Simulation summary

ordered PbSe₀.₂Te₀.₈ in C2/m, monoclinic, +3% biaxial strain parallel to (010); HSE06; lattice parameter a 15.56 Å; b 4.470 Å; c lattice constant 11.50 Å; density 7.749 g/cm3; average nearest-neighbor distance 3.223 Å; shortest bond length from Se to its first coordination sphere 3.137 Å
aluminum monoxycarbide in P-4m2, tetragonal, +4.5% biaxial strain parallel to (001); r²SCAN; lattice parameter a 3.420 Å; c lattice constant 3.865 Å; density 3.011 g/cm3; average nearest-neighbor distance 1.958 Å; shortest bond length from C to its first coordination sphere 1.953 Å; longest C bond length in the first coordination shell 1.953 Å; vs observed: unstrained Al2CO (wurtzite, P63mc): density 3.09 g/cm³ (X-ray density)
TeSeO₆ in R-3, rhombohedral; r²SCAN; lattice parameter a 4.786 Å; c lattice constant 12.64 Å; density 6.013 g/cm3; average nearest-neighbor distance 1.813 Å
ordered Si₀.₅Ge₀.₅ in P3m1, trigonal; r²SCAN; lattice parameter a 3.914 Å; c lattice constant 16.05 Å; density 3.925 g/cm3; average nearest-neighbor distance 2.399 Å; shortest bond length from Si to its first coordination sphere 2.398 Å; longest Si bond length in the first coordination shell 2.417 Å
Ca₃NBi in P6₃/mmc, hexagonal; HSE06; lattice parameter a 6.946 Å; c lattice constant 6.004 Å; density 4.544 g/cm3; average nearest-neighbor distance 2.574 Å; average bond length from Bi to its 12 closest atoms 3.602 Å
Nb₂AuC in R-3m, rhombohedral; r²SCAN; lattice parameter a 3.165 Å; c lattice constant 20.79 Å; density 10.90 g/cm3; average nearest-neighbor distance 2.363 Å; shortest bond length from Nb to its first coordination sphere 2.175 Å; longest Nb bond length in the first coordination shell 2.175 Å
InGa2N3 in P3m1, +2.4% biaxial strain in the (0001) plane; r²SCAN; lattice parameter a 3.378 Å; c lattice constant 8.053 Å; density 6.183 g/cm3; average nearest-neighbor distance 1.984 Å; shortest bond length from Ga to its first coordination sphere 1.927 Å; longest Ga bond length in the first coordination shell 2.038 Å
Bi₂Sb₂SSeTe₄ in Cm, monoclinic, under uniaxial strain of +2% in the [001] direction; r2SCAN+D3(BJ); lattice parameter a 20.06 Å; b 4.217 Å; c lattice constant 7.487 Å; density 6.776 g/cm3; average nearest-neighbor distance 2.912 Å; shortest bond length from S to its first coordination sphere 2.594 Å
Ti2MoAl in Fm-3m; r²SCAN; lattice parameter a 6.340 Å; density 5.701 g/cm3; average nearest-neighbor distance 2.745 Å
Zr2TaC3 in P-3m1; PBEsol; lattice parameter a 3.239 Å; c lattice constant 7.964 Å; density 9.168 g/cm3; average nearest-neighbor distance 2.274 Å
Cu₂GeS₂Se in Imm2, orthorhombic, +1% biaxial strain parallel to (001); r²SCAN; lattice parameter a 3.869 Å; b 11.38 Å; c lattice constant 5.314 Å; density 4.869 g/cm3; average nearest-neighbor distance 2.286 Å; shortest bond length from Ge to its first coordination sphere 2.231 Å
hafnium oxide in Pca2₁, orthorhombic, under uniaxial strain of -4.5% in the [001] direction; r²SCAN; lattice parameter a 5.269 Å; b 5.060 Å; c lattice constant 4.811 Å; density 10.90 g/cm3; average nearest-neighbor distance 2.048 Å; shortest bond length from O to its first coordination sphere 2.025 Å; vs observed: unstrained HfO2 (phase not stated): density 10.2 g/cm³
CuPN₂ in I-42d, tetragonal, under uniaxial strain of +2.4% in the [001] direction; r²SCAN; lattice parameter a 4.420 Å; c lattice constant 7.855 Å; density 5.303 g/cm3; average nearest-neighbor distance 1.759 Å; shortest bond length from N to its first coordination sphere 1.649 Å; longest N bond length in the first coordination shell 1.649 Å; vs observed: unstrained CuPN2 (I-42d): a = 4.503, c = 7.616 Å (powder X-ray diffraction)
MnFe2ZnN in P4/mmm; r²SCAN; lattice parameter a 3.770 Å; c lattice constant 4.017 Å; density 7.154 g/cm3; average nearest-neighbor distance 2.066 Å
HgZnTe2 in P-4m2, -3% biaxial strain in the (001) plane; r²SCAN; lattice parameter a 4.337 Å; c lattice constant 6.605 Å; density 6.967 g/cm3; average nearest-neighbor distance 2.685 Å; shortest bond length from Hg to its first coordination sphere 2.814 Å; longest Hg bond length in the first coordination shell 2.814 Å
In₅GaP₄Sb₂ in C222, orthorhombic; HSE06; lattice parameter a 6.037 Å; b 18.12 Å; c lattice constant 6.037 Å; density 5.084 g/cm3; average nearest-neighbor distance 2.549 Å; shortest bond length from In to its first coordination sphere 2.574 Å
silver zinc phosphate in I-4, tetragonal, +0.8% biaxial strain parallel to (001); r²SCAN; lattice parameter a 5.182 Å; c lattice constant 7.412 Å; density 4.476 g/cm3; average nearest-neighbor distance 1.721 Å; shortest bond length from Zn to its first coordination sphere 1.948 Å; longest Zn bond length in the first coordination shell 1.948 Å
BaGeAs₂O₈ in C2/m, monoclinic, -3% biaxial strain parallel to (001); r²SCAN; lattice parameter a 7.864 Å; b 5.164 Å; c lattice constant 7.957 Å; density 5.038 g/cm3; shortest bond length from Ge to its first coordination sphere 1.829 Å; longest Ge bond length in the first coordination shell 1.887 Å
magnesium metasilicate in R32, rhombohedral; r²SCAN; lattice parameter a 4.840 Å; c lattice constant 12.77 Å; density 3.859 g/cm3; average nearest-neighbor distance 1.836 Å; vs observed: MgSiO3 (enstatite, Pbca): density 3190 kg/m³, or 3.19 g/cm³
Ge₅Si₂C in P3m1, trigonal, under uniaxial strain of +0.75% in the [11-20] direction; r²SCAN; lattice parameter a 3.791 Å; c lattice constant 12.41 Å; density 4.614 g/cm3; average nearest-neighbor distance 2.230 Å; shortest bond length from Ge to its first coordination sphere 2.257 Å; longest Ge bond length in the first coordination shell 2.463 Å
Mg₂HgZnS₄ in I-42m, tetragonal; r²SCAN; lattice parameter a 5.691 Å; c lattice constant 11.15 Å; density 4.071 g/cm3; average nearest-neighbor distance 2.396 Å; average bond length from S to its 4 closest atoms 2.451 Å
Ti₃Ir₂NiZnAl₂ in Amm2, orthorhombic; r²SCAN; lattice parameter a 2.976 Å; b 12.30 Å; c lattice constant 7.164 Å; density 8.944 g/cm3; average nearest-neighbor distance 2.543 Å
L21 Zr₂TiAl; PBEsol; lattice parameter a 6.748 Å; density 5.562 g/cm3; average nearest-neighbor distance 2.922 Å; vs observed: a = 6.842 Å
wurtzite ZnTe in P63mc; PBEsol; lattice parameter a 4.280 Å; c lattice constant 7.046 Å; density 5.734 g/cm3; average nearest-neighbor distance 2.627 Å; average bond length from Zn to its 4 closest atoms 2.628 Å; vs observed: a = 4.31, c = 7.09 Å (hexagonal high-temperature form, high-temperature form, above 430 C); ZnTe (zincblende, F-43m): density 5.636 g/cm³